Computed values

Compound & Symmetry & Theory & Remark & Cell volume per atom [Å^3/atom] & experimental value \\
\hline
In3As2Sb & I-4m2 & PBEsol & - & 30 & - \\
Si$_3$GeSn$_2$ & P3m1 & PBEsol & - & 25 & - \\
AlInSc3N5 & Imm2 & PBEsol & - & 11 & - \\
NiCuAl & P3m1 & EAM (force field) & doubtful: it relaxed to a cell whose proportions differ from the given one's by over 8% & 13 & - \\
NaLaZn2Cd2P4 & Pm & PBEsol & - & 21 & - \\
Ga$_3$AsN$_2$ & Cmc2$_1$ & r2SCAN & - & 14 & - \\
Cs$_2$TeSe$_2$ & Cmc2$_1$ & MACE-MPA-0 (machine-learned potential) & - & 42 & - \\
Sc2Pt3Si2 & Pbam & PBE & - & 16 & volume = 15.87 Å³/atom (298 K, diffraction) \\
Li$_2$H$_2$SeO$_5$ & P2$_1$ & MACE-MPA-0 (machine-learned potential) & - & 12 & volume = 11.30 Å³/atom (293 K, diffraction) \\
Cu3Au-type PdAu$_3$ & - & PET-OMAD-S (machine-learned potential) & - & 16 & - \\
SrCa$_4$La$_3$ & Im-3m & PET-OMAD-S (machine-learned potential) & - & 39 & - \\
Zn$_4$SiGe$_3$N$_8$ & P1 & PET-MAD-S 1.6 (machine-learned potential) & - & 12 & - \\
Zr$_2$NbN$_3$ & Immm & PBE & - & 12 & - \\
Ca$_4$HfZr$_3$S$_{12}$ & Pm & PBEsol & - & 21 & - \\
ordered Sn$_{0.25}$Si$_{0.75}$O$_2$ & C2/m & PBEsol & - & 9 & - \\
HfZr$_7$C$_6$N$_2$ & C2/m & PBEsol & - & 12 & - \\
rock-salt yttrium(III) phosphide & - & LDA & - & 21 & volume = 22.57 Å³/atom (diffraction) \\
Fe$_3$Co & Cmmm & PBE & - & 12 & - \\
HfPtSi & Pnma & PET-OMat-S (machine-learned potential) & - & 16 & volume = 15.91 Å³/atom (diffraction) \\
potassium zinc trifluoride fluoroperovskite & - & PET-MAD-S 1.6 (machine-learned potential) & - & 13 & volume = 13.29 Å³/atom (diffraction) \\
ZrTa$_2$Si$_9$C$_{12}$ & P31m & GFN1-xTB (tight binding) & - & 12 & - \\
Pd2InSb & Pmma & PBE & - & 20 & - \\
VTaC$_2$ & P4/mmm & PBE & - & 10 & - \\
CaF2-type platinum dialuminide & - & EAM (force field) & - & 17 & volume = 17.20 Å³/atom (diffraction) \\